First-principles data

Ni2O (space group Pn-3m)
functional: r2SCAN
net moment: 0.00 μB/atom

Ti4Gd8O19 (space group P-1)
functional: HSE06
calculated band gap with spin-orbit coupling: 2.02 eV

AlCuLi(0001) surface (space group P-3m1)
functional: r2SCAN
surface energy: 1.23 J/m2

NaZn3GaSe5 (space group P212121)
functional: r2SCAN
density: 4.94 g/cm³
energy above competing phases: 39 meV/atom
cohesive energy: 2.97 eV/atom

Mg14Cd7Zn14GeSe34 (space group Cm)
functional: HSEsol
volume: 24.7 Å³/atom

Sc17KSe25 (space group Cm)
functional: r2SCAN
bulk modulus: 24 GPa

LiC6H4O3N·H2O (space group P21/c)
functional: r2SCAN+D4
volume: 9.4 Å³/atom
measured: volume = 9.57 Å³/atom (130 K, diffraction)

Bi2Y2O (space group C2/m)
functional: r2SCAN+rVV10
net moment: 0.00 μB/atom